Pd2CuSn (Fm-3m), at 4 GPa | PBEsol | density of states within about 0.2 eV of the Fermi energy 0.376 states/eV per atom | Fermi-surface average of v_F 9.282 10⁵ m/s
C4Cl4S3 (P-1), +1.5% biaxial strain in the (001) plane | MACE-MPA-0+D3(BJ) (machine-learned potential) (remark: doubtful: it relaxed to a cell whose proportions differ from the given one's by over 8%) | strain energy 0.374 meV per atom | avg. in-plane stress (+ = tension) 0.169 GPa
Hf4InAl (Cmmm) | PBEsol | computed bandgap 0.00 eV
BaCaBiBr (R-3m) | r2SCAN | average volume per atom 39.8 A^3/atom
Ni2AuAgPb4 (P2/m) | r2SCAN | average volume per atom 21.8 A^3/atom
ordered SbP0.5As1.5Ga (F-43m) | PBEsol | ΔE_f 0.18 eV atom⁻¹
Sc2CoGa (P4/mmm) | r2SCAN | Poisson's ratio (Voigt–Reuss–Hill average) 0.255 | longitudinal sound velocity v_l (polycrystalline) 5.555 km/s | transverse sound velocity v_t of the polycrystalline aggregate 3.188 km/s | Debye temperature from elastic constants 407.9 K
HfZrMoSe6 (P312) | HSE06 | highest spin magnetic moment among all atomic sites 2.017 μ_B
WSSe (Pm), +2.25% uniaxial strain along [001] | r²SCAN+D3(BJ) | conduction-band effective mass 0.49 m0
zinc-blende InSb (F-43m), -1.6% biaxial strain in the (110) plane | r2SCAN | strain energy 4.730 meV per atom | avg. in-plane stress (+ = tension) -1.392 GPa
LaAuSe2 (Pnnm) | vdW-DF | average volume per atom 30.4 A^3/atom
W3Ir2Ni (P4/mmm) | PBEsol | ΔE_f -0.16 eV atom⁻¹
SeO2 (Pmc2_1), +1.5% biaxial strain in the (100) plane, other dimensions held | PBE0 | computed bandgap 5.93 eV
CaFeO2 (P4/mmm) | r²SCAN+SOC | net magnetic moment μ 0.89 μ_B/atom
ZnGa2SiO6 (P-6m2) | r²SCAN+D3(BJ) | average volume per atom 10.3 A^3/atom
CaSbO3 (R-3), on the lattice of CaBiO3 | Hartree-Fock | threshold energy for strong absorption (10 per micrometer) 9.424 eV | reflectance R at λ = 589 nm 7.251 % | index of refraction n for 589 nm light 1.737 | imaginary refractive index (589 nm) 0.000 | index of refraction n for 193 nm light 1.884 | imaginary refractive index (193 nm) 0.000
NaLiNb2S4 (P-3m1) | r2SCAN | computed bandgap 0.79 eV
SnGeSSe (P21/m) | GW (G₀W₀@PBEsol) | computed minimum direct band gap 1.316 eV
ordered Cd0.5Zn0.5CuO2 (Cmmm) | r2SCAN | density of states within about 0.2 eV of the Fermi energy 0.411 states/eV per atom
C6H8N2O2 (P2_1/c), -2% biaxial strain in the (010) plane | rVV10 | computed minimum direct band gap 2.121 eV
ordered BeZnS0.5Te1.5 (Pmm2), at 1.5 GPa | HSE06 | largest Te–ligand distance in the first coordination shell 2.592 Å | volumetric strain -2.292 %
C7H8O2Te (P-1), +1.5% uniaxial strain along [010], other dimensions held | HSE06+D3 (remark: doubtful: a control may not isolate what it is meant to, or may not be quite as described) | computed bandgap 3.01 eV
ZrCoNiZn (F222) | PET-OMat-S (machine-learned potential) (remark: doubtful: it relaxed to a cell whose proportions differ from the given one's by over 8%; without LO-TO splitting) | top zone-centre optical mode 222 cm-1
LaCuO3 (Ama2) | WC (remark: doubtful: it includes the strain energy of another functional's geometry) | ΔE_f -2.09 eV atom⁻¹
Ti4CuAl (P4/mmm), +0.75% biaxial strain in the (110) plane | LDA (VWN) | density of states within about 0.2 eV of the Fermi energy 0.933 states/eV per atom
GdCoGa2 (Cmmm) | PBEsol | net magnetic moment μ 1.77 μ_B/atom
LuSiNO2 (Imma) | r2SCAN | average volume per atom 9.4 A^3/atom
La3RuSn (Fmmm) | r2SCAN | average volume per atom 28.3 A^3/atom
Fe5Co2Pd (I-4m2), +1.5% biaxial strain in the (001) plane, other dimensions held | PBEsol | average nearest-neighbor distance 2.471 Å | shortest Pd–neighbor distance in the first coordination shell 2.537 Å | largest Pd–ligand distance in the first coordination shell 2.939 Å
SnTe (P6_3/mmc) | MS-B86bl | average volume per atom 32.4 A^3/atom [measured: SnTe (Fm-3m): volume 31.11 Å³/atom (diffraction)]
Ba3NiNb2O9 (P-3m1), -1.5% uniaxial strain along [11-20] | BEEF-vdW | net magnetic moment μ 0.13 μ_B/atom [measured: unstrained Ba3NiNb2O9 (P-3m1): saturation moment per atom 0.1467 μB (polycrystal, in a saturating field, 1.4 K, high-field DC magnetization)]
rhombohedral ZnIn2S4 | r²SCAN+D3(BJ) | average volume per atom 22.7 A^3/atom [measured: volume 22.65 Å³/atom (diffraction)]